First-principles data

At the r2SCAN, from the Fermi surface level, YCoC₂ (Amm2) shows a mean plasma frequency of 2.11 eV. At the r2SCAN, of the electrons alone, at long wavelengths level, K₂Li(BF₄)₃ (P3̄c1) shows a birefringence of 0.007 and a refractive index of 1.324. At the r²SCAN level, TaVN₂ (P6̄) shows a theoretical band gap of 0.00 eV. According to r2SCAN+rVV10, Cs₆PtPb₈ (R3̄) has a highest plasma frequency of 2.80 eV and a ratio of the highest to the middle plasma frequency of 5.1. According to r2SCAN+D4, Hg₂AsCl (Pmma) has a volume of 28.4 Å³/atom. In the lab, HfN (Fm-3m) shows a plasma energy of 7.3 eV (film, 295 K, Drude-Lorentz fit to published optical spectra). According to r2SCAN, from the optical spectrum, rock-salt HfN (Fm-3m) (wavelength: 633, thickness: 10) has a plasma energy of the free electrons of 9.33 eV. At the the Bethe-Salpeter equation (on r2SCAN's bands) level, Mo2PoO8 (P3m1) shows a binding energy of the lowest singlet exciton by the Bethe-Salpeter equation of 0.912 eV, a height of the first bright exciton above the lowest singlet of 114 meV, a total oscillator strength of the first bright exciton of 4.97 per nm³, a best-polarised oscillator strength of the first bright exciton of 7.4 per nm³ and a height of the lowest singlet exciton above the lowest triplet of 467.4 meV. According to a calculation of effective masses (r2SCAN on HSE06's structure, without spin-orbit coupling), HgPtS₂ (P2₁/c) has a mean hole mass of 1.27 mₑ, a density-of-states mass of the electrons of 1.58 mₑ, an electron mass in the lightest direction of 0.27 mₑ, an electron mass in the heaviest direction of 1.43 mₑ, an electrons' distance to the next band at their edge of 1.14 eV and a density-of-states mass of the holes of 3.06 mₑ.